Calculated properties

| compound | space group | case | experiment | theory | remark | result |
|---|---|---|---|---|---|---|
| PtSn2S2Se4 | Cm | - | - | rev-vdW-DF2 | - | cell volume per atom 23.6 Å^3/atom |
| (0 1 0)-oriented V3Ti2Si4 surface | P2_1/c | d_slab = 6.4 Å | - | PBEsol | - | vacuum work function 3.89 eV |
| B5N2PAs2 | Cm | neutral B vacancy (site 4 of 5), 30-atom cell | - | HSE06 | - | theoretical width of the largest electronic gap close to EF 0.614 eV; theoretical energy gap between occupied and unoccupied states 0.000 eV |
| Sr6RhSb2 | - | (10-10) film, about 8 Å thick (on the ordered crystal's own axes) | - | PBEsol+D3(BJ)-ATM | - | vacuum work function 2.67 eV |
| SnPt2SSe5 | Cm | - | - | r²SCAN+D3(BJ) | - | formation energy from the elements -0.46 eV per atom |
| scandium(III) telluride (Sc2Te3) | P2_1/m | (0 1 0) face, d_slab = 10.1 Å | - | WC | - | theoretical electronic band gap 0.76 eV |
| (0 0 1)-oriented ZnRuO4 surface | P2/c | d_slab = 7.5 Å | - | optPBE-vdW | - | ionisation energy 6.42 eV |
| InAu6Cr | P4/mmm | neutral chromium-on-indium antisite defect, pure-element reservoirs, 32-atom supercell | - | HSE06 | not the ground state; doubtful: it includes the strain energy of another functional's geometry | E_f 0.01 eV |
| AgPd2Y5 | Fmmm | neutral silver vacancy, pure-element reservoirs, 32-atom supercell | - | r²SCAN+SOC | doubtful: it includes the strain energy of another functional's geometry | E_f 1.61 eV |
| WC-type zirconium monotelluride | - | - | volume 23.68 Å³/atom (diffraction) | PBEsol | - | cell volume per atom 23.3 Å^3/atom |
| Ni5Sn | R32 | - | - | PBEsol+DMFT | - | max. long-lived d moment (PM state) 0.216 μ_B; largest unscreened (instantaneous) d-shell local moment 1.012 μ_B |
| ZnCuAs | Cmc2_1 | silicon on the arsenic site, 1-in-8 replacement | - | r²SCAN+D3(BJ)-ATM | - | ΔE_sub 0.40 eV |